## GeSe2 (germanium diselenide) [I-42d], (110) slab, 6.4 Å film
HSE06@PBE results
calculated bandgap energy: 2.13 eV
expt.: bulk GeSe2 (P21/c): band gap 2.74 eV (at an unstated temperature)

## Mg3P2 (magnesium phosphide) [Pn-3m], (111) slab, 13.9 Å film
PBE0@PBE results
calculated bandgap energy: 2.71 eV
expt.: bulk Mg3P2 (Ia-3): band gap 1.6 eV (approximate value)

## rutile HfO2 [P42/mnm], (001) surface, 6.4 Å film
r²SCAN results
ionization energy: 6.74 eV

## Ta2O5 [Pmmn], (010) surface, 6.5 Å film
PBE results
ionization energy: 5.41 eV

## NiCu2 [Immm]
PBEsol results
cell parameter a: 2.488 Å
lattice constant b: 3.532 Å
lattice parameter c: 7.481 Å
ρ: 9.385 g/cc
mean nearest-neighbour distance: 2.480 Å
shortest interatomic distance d_min: 2.476 Å

## Ge2BiSbTe2Se3 [Cm]
AM05 results
remark: doubtful: it includes the strain energy of another functional's geometry
formation energy per atom: -0.19 eV/atom

## alpha-tin(110) surface [Fd-3m], 11.8 Å film, hydrogen-capped
SevenNet-0 (machine-learned potential) results
surface energy γ relative to the bulk crystal and gas-phase H2: 0.355 J m⁻²

## rocksalt zinc oxide
r²SCAN results
maximum zone-centre phonon frequency ω_max of the modelled cell: 474.7 cm⁻¹

## Li6VBr8 [Fm-3m]
r²SCAN results
net magnetic moment μ: 0.20 Bohr magnetons per atom

## ordered Hf0.8Zr0.2C [R-3m]
PBEsol results
density of electronic states g(E) within roughly 0.4 eV on either side of the Fermi level: 0.154 states/eV per atom

## NbMoSe4 [Pmma], sheet, 2 layers
PBE+rVV10L results
E_vac − E_F: 5.57 eV

## GeSiC(11-20) surface [P3m1], 5.0 Å film
PBEsol results
remark: doubtful: it includes the strain energy of another functional's geometry
surface formation energy: 0.97 J m⁻²

## AgCuIn4(100) surface [I422], 6.8 Å film
PBEsol results
density of electronic states g(E) within roughly 0.2 eV on either side of the Fermi level: 0.397 states/eV per atom

## ordered TiSi0.5Ge1.5(100) surface [C2], 6.5 Å film
PBE results
mean nearest-neighbour distance: 2.587 Å
vertical distance between the film's topmost and bottommost nuclei: 4.678 Å
shortest interatomic distance d_min: 2.529 Å

## GaBAl2As2Sb2(010) surface [Cm], 10.0 Å film
LDA results
ionization energy: 5.18 eV

## ordered Si0.5Sn0.5(11-20) surface [P3m1], 6.4 Å film, hydrogen-capped
HSE06@PBE results
ionization energy: 5.06 eV